Simulation summary

Within optB86b-vdW, TaNbS₄ (space group No. 6) is found to have a calculated E_g of 0.00 eV.
Within DFT-r2SCAN, La₃₂AsN₃₁ (space group No. 221) is found to have a total magnetic moment per atom of 0.00 μB per atom.
CuRh2O4 (space group I41/amd) (double counting: following, kelvin: 600) was studied in r2SCAN+DMFT at 600 K with no U on the anions, paramagnetic (remark: with its metals' d counts shifted unequally), where its mass enhancement m*/m from DFT+DMFT equals 1.19.
Ca₃V₂O₇ (space group No. 36) was studied in r2SCAN+U, with HSE06's ε∞, where its low-frequency dielectric constant equals 30.7.
The Tl_Mg defect in Ca₂MgO₃ (space group No. 164) was studied in r2SCAN, against HSE06's band edges, where its donor transition level below the conduction band minimum equals 2.24 eV, its acceptor charge transition level referenced to the VBM equals 3.64 eV and its deepest defect transition level, from the nearer of the VBM and CBM equals 2.24 eV.
Within DFT-r2SCAN, the V_O× defect in willemite (Zn₂SiO₄) is found to have a ΔM_tot per vacancy of 0.00 μB.
Dy₃Ni₄Si₄ (space group No. 71) was studied in DFT-r2SCAN, where its cell volume per atom equals 16.4 Å^3/atom.
Within r2SCAN0, Ca2BiO2(AsO4) (space group Cmc21) is found to have a cell volume per atom of 14.5 Å^3/atom. As measured, it has a volume of 14.75 Å³/atom (diffraction).
cation-ordered orthorhombic ZnTiN₂ was studied in DFT-HSE06, where its formation enthalpy equals -0.97 eV atom⁻¹.
Within the study of a defect (r2SCAN+rVV10, against HSE06's band edges), the As_Se defect in NaNd₅Se₈ (space group No. 82) is found to have a ΔE_f of the defect at midgap under optimal growth conditions for its formation of 0.90 eV.
the BaCu₂GeS₄ (101̄2) surface (space group No. 152) was studied in HSE06, as a correction to r2SCAN+rVV10, where its IP (HSE06) equals 5.50 eV and its EA (HSE06, most stable surface) equals 3.08 eV.
Within DFT-r2SCAN, ScTiN (space group Pnma) is found to have an elastic shear modulus of 48 GPa and a modulus of elasticity of 127 GPa.
Within a fit to the RPA's screening (on r2SCAN's bands), orthorhombic Cd₂SnO₄ is found to have a range-separation parameter of the model dielectric function of 1.42 Å⁻¹.
Within r2SCAN+rVV10, Mn₃Co₄Al (space group No. 139) is found to have a total magnetic moment per atom of 1.50 μB per atom.
Within r2SCAN+rVV10, the betaII-Li₃VO₄ (010) surface is found to have a semilocal electron affinity χ = E_vac − E_C of 2.29 eV and a VBM depth below vacuum (semi-local functional) of 6.74 eV.
Within r2SCAN+rVV10, Bi2In3S7 (space group C2/m) is found to have a total magnetic moment per atom of 0.00 μB per atom.